Calculated properties

TiNbCoRu (space group No. 74) was studied in MACE-MPA-0 (machine-learned potential), where its bulk modulus B0 equals 196 GPa.
Within DFT-PBE, a sheet of CdCl2-type CoCl2 (space group R-3m) (2 layers) is found to have a valence band maximum below the vacuum level of 6.15 eV.
SnGeTe2 (space group No. 8) was studied in GLLB-SC, where its calculated smallest direct gap equals 0.495 eV.
The (010) surface of TaWSi4 (space group Cmmm) (15.9 Å film) was studied in revPBE (remark: doubtful: it includes the strain energy of another functional's geometry), where its surface energy per unit area equals 2.13 J/m2.
Within optB86b-vdW, Cd substituting for Ga (next to 4 N) in Ga4N2PAs (space group P3m1) (6.25% Cd) (remark: doubtful) is found to have a density of states within about 0.4 eV of the Fermi energy of 0.082 states/eV per atom.
KRbMn2F6 (space group No. 225) was studied in DFT-PBE (remark: not the ground state), where its formation energy per atom equals -2.58 eV atom⁻¹.
Within rSCAN, MgZnSi2N4 (space group No. 7) (remark: doubtful: it includes the strain energy of another functional's geometry) is found to have an excess enthalpy over a mechanical mixture of Pna21 ZnSiN2 and Pna21 MgSiN2 of -2.770 meV/atom.
Al4Sb2AsP (space group No. 111) was studied in DFT-PBE, where its lattice parameter a equals 5.916 Å and its length of lattice vector c equals 5.932 Å.
Within DFT-PBE, K3RbPd6Te8 (space group C2) is found to have a cell volume per atom of 31.8 Å³/atom.
GeHfSiO6 (space group P1) was studied in PW91 (remark: doubtful), where its hole conductivity effective mass (directional harmonic mean) equals 4.481 m₀.
Measurements on undoped Ba2ScTaO6 (Fm-3m) find a band gap of 4.66 eV (powder, diffuse reflectance). P substituting for O (next to 2 Ta) in Ba2ScTaO6 (space group Amm2) (16.7% P) was studied in DFT-r2SCAN, where its calculated width of the largest electronic gap close to EF equals 0.857 eV and its calculated occupied-unoccupied gap equals 0.000 eV.
Within SevenNet-l3i5 (machine-learned potential), In5As3Sb2 (space group No. 8) is found to have a bulk modulus B0 of 42 GPa.